Al5N6 (Imm2)
functional: r²SCAN
net magnetization: 0.0 μB per atom

LaTa2NbN6 (Cm)
functional: r²SCAN
mean atomic volume: 13 Å3/atom

CuMnO2 (Pnma)
functional: r²SCAN+U
G: 45 GPa
elastic modulus: 121 GPa

Rb6Ti7Te14 (P-3)
functional: r²SCAN+DMFT at 600 K with a fixed double counting
magnetic-ion PDOS normalized to the total DOS at the poorer DMFT gap edge (0 when the gap is absent or determined by a wide band): 0.00 %

Sc3AsSe6 (C2/m)
functional: r²SCAN+rVV10
mean atomic volume: 25 Å3/atom

ordered V3In0.5Ga0.5 (112) (P4/mmm)
functional: r²SCAN
electron work function: 4.5 eV

Bi2ZrSnS6 (P2_1/m)
functional: r²SCAN+rVV10
energy above the lowest-energy combination of other phases: 26 meV atom⁻¹
E_coh: 4.15 eV/atom

Cu2Hg2SnO5 (P1)
functional: r²SCAN+rVV10
E_f: -0.9 eV/atom

Sc9B (R-3m)
functional: r²SCAN
mean atomic volume: 23 Å3/atom

La2Cu2O5 (P42/m)
functional: r²SCAN+U
largest atom-resolved magnetic moment: 0.60 μ_B
magnetization: 0.00 T
energy advantage of parallel spin alignment over the best alternative arrangement: -22 meV per magnetic atom

TiSnO2 (R-3m)
functional: r²SCAN+U+rVV10
remark: the magnetic order is undecided
largest atom-resolved magnetic moment: 0.65 μ_B
magnetization: 0.00 T
modulus of the electron spin polarization P(E_F): 0.00 %
energy advantage of parallel spin alignment over the best alternative arrangement: -2 meV per magnetic atom

Sr7Sc2Ti4V2Sb2O17 (I4/mmm)
functional: r²SCAN
mean atomic volume: 14 Å3/atom

Zn2HfO4 (Pbcn)
functional: r²SCAN
calculated E_gap: 3.0 eV

Mn4Fe3Sb3 (P-3m1)
functional: r²SCAN+rVV10
mean atomic volume: 18 Å3/atom

NaFeO2 (R32)
functional: r²SCAN
net magnetization: 0.0 μB per atom
measured: NaFeO2 (R-3m): saturation moment per atom = 1.25 μB (in a saturating field, pulsed-field magnetization to 25 T)

Rh3Sn (I4/mmm)
functional: r²SCAN
bulk modulus: 225 GPa

CaTiC (P4/nmm)
functional: r²SCAN
largest atom-resolved magnetic moment: 0.16 μ_B
magnetization: 0.00 T
modulus of the electron spin polarization P(E_F): 0.00 %
energy advantage of parallel spin alignment over the best alternative arrangement: -31 meV per magnetic atom

FeAl2B2 (P4/mbm)
functional: r²SCAN
bulk modulus: 196 GPa

LaCu3AlTc3O12 (P2/c)
functional: r²SCAN+U
largest atom-resolved magnetic moment: 1.54 μ_B
magnetization: 0.00 T
energy advantage of parallel spin alignment over the best alternative arrangement: -174 meV per magnetic atom

MgVMo3N6 (10-13) (P-31m)
functional: r²SCAN
surface formation energy: 2.0 J m⁻²

TbTiTaN4 (Cmc2_1)
functional: r²SCAN
remark: 4f moments left out
net magnetization: 0.0 μB per atom

Ni2MoO5 (P-1)
functional: r²SCAN+U
E_f: -1.6 eV/atom

MnPdPt (Pnma), (100) surface
functional: r²SCAN
electron work function: 4.5 eV

tetragonal LiYO2 (I4_1/amd)
functional: DD-RSH-CAM with spin-orbit coupling
calculated excess of the smallest direct bandgap over the fundamental bandgap at the DD-RSH-CAM level: 0.03 eV

Cr3Ru4Zn (Im-3m), j: 0.55, double counting: fixed, bands: pbesol, kelvin: 600
functional: PBEsol+DMFT at 600 K with J = 0.55 eV and a fixed double counting
magnetic-ion PDOS normalized to the total DOS at the poorer DMFT gap edge (0 when the gap is absent or determined by a wide band): 0.00 %

LuCo(BO3)2 (R-3)
functional: r²SCAN+U
D_calc: 6.16 g/cc

Ba2Mn2BeAs2Te2 (001) (P-4m2)
functional: r²SCAN+rVV10
surface formation energy: 0.8 J m⁻²

BiNbO4 (C222_1)
functional: r²SCAN
D_calc: 5.62 g/cc
E_coh: 5.51 eV/atom
measured: BiNbO4 (phase not stated): density = 7.297 g/cm³ (from XRD lattice parameters)

Co3NiAlSi3 (P2_1)
functional: r²SCAN
D_calc: 6.62 g/cc
energy above the lowest-energy combination of other phases: 16 meV atom⁻¹
E_coh: 5.07 eV/atom
density of states at the Fermi level: 0.20 per eV per atom

MnFe2F8 (100) (Cmmm)
functional: r²SCAN+U
surface formation energy: 0.4 J m⁻²

NbV2C2Se2 (P-3m1)
functional: r²SCAN
remark: the magnetic order is undecided
net magnetization: 0.1 μB per atom

LaP2O6F (P-1)
functional: r²SCAN+rVV10
E_f: -3.0 eV/atom